First-principles data

Cu₂Co₂In₃Sn in Pmm2
functional: DFT (LDA)
electronic DOS in a window of about ±0.2 eV centered on the Fermi energy: 0.835 states/eV per atom
spin polarisation of the electronic states near the Fermi level: -43.86 %
maximum site-projected spin moment: 1.018 μ_B

MnFe₂Ge₃ in Cmmm
functional: DFT-PBEsol
net magnetization: 0.77 μB/atom

SbNS₂Cl₆ in Immm, P = 6 GPa
functional: r2SCAN+D3(BJ)
volume: 20.7 Å^3/atom
measured: SbNS2Cl6 (Immm) at ambient pressure: volume = 26.22 Å³/atom (diffraction)

RhNiCu₃Al₅ in P4mm, biaxially strained by -1% in the (100) plane
functional: DFT-r2SCAN
unit cell dimension c: 14.29 Å
mass density: 6.385 g cm⁻³
mean NN distance: 2.534 Å
shortest center-to-vertex distance in the Al coordination polyhedron: 2.479 Å
longest Al bond length in the first coordination shell: 3.013 Å
strain perpendicular to the (100) plane: 1.379 %

Ag2Ga3Sn in C2/m
functional: DFT-r2SCAN
volume: 19.1 Å^3/atom

ZrTaNbSb in I4/mmm
functional: PBEsol+DMFT
largest paramagnetic-state d-shell local moment at long times: 0.067 μ_B
highest instantaneous on-site magnetic moment of the d electrons: 1.684 μ_B
ratio of the quasiparticle effective mass to the band mass: 1.032

Ag₂HgSiSe₂Te₂ in Pm, -3.6% uniaxial strain parallel to [001]
functional: DFT-r2SCAN
volume: 28.2 Å^3/atom

ordered W₀.₂₅Mo₀.₇₅SSe₀.₅Te₀.₅ in P3m1, P3m1 ordered phase, 4% dissimilar pairs
functional: rev-vdW-DF2
energy difference ΔE with respect to the P3m1 arrangement having 0% dissimilar-atom pairs: -0.290 meV per atom

Ti₃GaC in Pm-3m
functional: HSEsol+SOC
Poisson's ratio (Voigt–Reuss–Hill average): 0.232
longitudinal sound speed in the polycrystalline material: 7.914 km s⁻¹
vt (polycrystal): 4.676 km s⁻¹
Debye temperature ΘD from the average sound velocity: 643.4 K

C₃H₆CrN₂O₆ in P2₁/m, P = 1 GPa
functional: MN12-SX
calculated band gap: 2.87 eV

HgMg₅Se₄Te₂ in P3m1
functional: DFT-PBEsol
E_form: -0.91 eV/atom

GaSe in Fm-3m
functional: DFT-PBEsol
volume: 20.0 Å^3/atom
measured: GaSe (P63/mmc): volume = 24.13 Å³/atom (diffraction)

WCo5 in P-62m
functional: EAM (force field)
volume: 11.9 Å^3/atom

HfGa₁₂ in Fm-3m
functional: PET-OMAD-S (machine-learned potential)
remark: without LO-TO splitting
ω_max(Γ): 316 cm⁻¹

MnAl in P4/mmm, -0.75% uniaxial strain parallel to [001]
functional: DFT (LDA)
electronic DOS in a window of about ±0.2 eV centered on the Fermi energy: 0.665 states/eV per atom
average electron speed at the Fermi level: 4.121 10⁵ m/s
spin polarisation of the electronic states near the Fermi level: -37.88 %
maximum site-projected spin moment: 2.000 μ_B
strain energy per atom: 0.145 meV per atom
uniaxial stress (tension positive): -0.431 GPa
measured: unstrained MnAl (τ, P4/mmm): ordered moment = 1.94 μB (for Mn)

Hf₃Ru₄N₇ in C2/m
functional: DFT (LDA)
remark: doubtful: it includes the strain energy of another functional's geometry
E_form: -1.03 eV/atom